Task: estimate the HSE06 result for LaCoO3 (P-1).
Answer: Heyd–Scuseria–Ernzerhof (HSE06) energy gap E<sub>g</sub> 2.35 eV
When LaCoO3 (rhombohedral distorted perovskite, R-3c) is measured, the band gap is 0.6 eV.

Q: What does HSE06 give for KCr<sub>3</sub>S<sub>5</sub> (C2/m)?
A: The Heyd–Scuseria–Ernzerhof (HSE06) energy gap E<sub>g</sub> is 1.51 eV.